Calculated properties

Mg2SiGeO6 (R3)
functional: LDA
directionally averaged hole effective mass (harmonic mean): 2.135 mₑ

LaPS4 (I-4)
functional: PET-OMat-S+D3(BJ) (machine-learned potential)
volume: 20.7 A^3/atom

AlInP<sub>2</sub> (R-3m, no. 166)
functional: r2SCAN
density of states within about 0.2 eV of the Fermi energy: 0.424 states/eV per atom
Fermi-surface average of v<sub>F</sub>: 5.634 10⁵ m/s
direction-averaged Drude plasma frequency: 5.081 eV
Drude plasma frequency for light polarized in the basal plane: 4.754 eV
intraband plasma energy for polarisation parallel to the c axis: 5.678 eV
direction-averaged resistivity scaling figure of merit (ρ<sub>0λ</sub>): 13.30 10⁻¹⁶ Ω m²

zinc-blende BeS (F-43m, no. 216), uniaxial strain ∥ [110]: +1%
functional: PBEsol
computed band gap: 2.84 eV
expt.: unstrained BeS (F-43m): band gap = 5.5 eV

cubic ReO<sub>3</sub> (Pm-3m, no. 221), (111) in-plane biaxial strain of -2%
functional: r2SCAN
remark: doubtful
density of states within about 0.2 eV of the Fermi energy: 0.208 states/eV per atom

TiRuNiAl (P4mm)
functional: PBE
density of states within about 0.2 eV of the Fermi energy: 0.391 states/eV per atom
Fermi-surface average of v<sub>F</sub>: 3.551 10⁵ m/s

RuZr<sub>2</sub>C (P6<sub>3</sub>/mmc, no. 194)
functional: r2SCAN
lowest zone-centre optic mode frequency (negative when imaginary): 54.95 cm^-1

CdZnO<sub>2</sub> (P4/mmm, no. 123)
functional: LDA
remark: doubtful: the cell and its end members may not have kept one structure
mixing energy relative to CdO and ZnO in the Fm-3m structure: 125.0 meV/atom

AlGaN<sub>2</sub> (P4/mmm, no. 123)
functional: PBE+D3
computed band gap: 1.08 eV

α-CaF<sub>2</sub>, (001) in-plane biaxial strain of +1.5%
functional: PBEsol
density: 3.179 g/cm³
average nearest-neighbor distance ⟨d<sub>NN</sub>⟩: 2.366 Å
minimum distance from Ca to its nearest neighbors: 2.366 Å
maximum first-shell Ca–neighbour separation r<sub>max</sub>: 2.366 Å
strain perpendicular to the (001) plane: -0.823 %
expt.: unstrained CaF2 (cubic, Fm-3m): density = 3.18 g/cm³ (293 K)

In2AlN3 (I-4m2), +1.2% uniaxial strain along [001]
functional: PBEsol
E<sub>strained</sub> − E<sub>unstrained</sub>: 0.624 meV/atom
tension-positive uniaxial stress: 1.277 GPa

CuPd3 (Pm-3m)
functional: PET-OMAD-S (machine-learned potential)
v<sub>t</sub> (polycrystal): 2.049 km s⁻¹
Θ<sub>D</sub> (elastic): 286.9 K

CdO (Fm-3m, no. 225)
functional: PBEsol
polycrystalline longitudinal elastic wave velocity v<sub>l</sub>: 5.085 km s⁻¹
v<sub>t</sub> (polycrystal): 2.448 km s⁻¹
Θ<sub>D</sub> (elastic): 348.2 K
expt.: Debye temperature = 255 K (NaCl type, 298 K, diffraction, X-ray Debye-Waller factors)

GaBPSb (P3m1, no. 156)
functional: HSE06@PBE
computed E<sub>g</sub>^dir: 1.564 eV

Pb4SeS3 (Pm-3m)
functional: LDA
B<sub>0</sub>: 64 GPa

otavite (CdCO3) (R-3c), at 6 GPa
functional: PBEsol
volumetric change: -5.449 %

Sr<sub>2</sub>H<sub>2</sub>BrCl (P4mm, no. 99)
functional: PET-OMAD-S (machine-learned potential)
volume: 19.9 A^3/atom

Al<sub>2</sub>Ti (P-3m1, no. 164)
functional: PET-OMat-S (machine-learned potential)
volume: 16.6 A^3/atom
expt.: Al2Ti (Cmmm): volume = 16.09 Å³/atom (diffraction)

Ru2RhNi (P3m1)
functional: PBEsol
remark: without LO-TO splitting
top zone-centre optical mode: 281 cm^-1

W<sub>2</sub>TaN<sub>3</sub> (P-6m2, no. 187)
functional: r2SCAN
heat of formation: -0.52 eV/atom

WNbSi<sub>4</sub> (P4/mmm, no. 123)
functional: PBE
volume: 14.2 A^3/atom

Hg<sub>4</sub>TeS<sub>3</sub> (P-43m, no. 215)
functional: LDA
heat of formation: -0.22 eV/atom

TiNbN<sub>2</sub> (P-6m2, no. 187)
functional: PBEsol
density of states within about 0.2 eV of the Fermi energy: 0.454 states/eV per atom
Fermi-surface average of v<sub>F</sub>: 3.758 10⁵ m/s
isotropic shear modulus μ (Hill approximation): 171.7 GPa
polycrystalline Young's modulus (Hill): 435.9 GPa
elastic modulus C<sub>11</sub>: 585.4 GPa
elastic modulus C<sub>12</sub>: 189.3 GPa

gamma-CuBr (F-43m, no. 216)
functional: PBEsol
volume: 21.8 A^3/atom
expt.: volume = 23.09 Å³/atom (diffraction)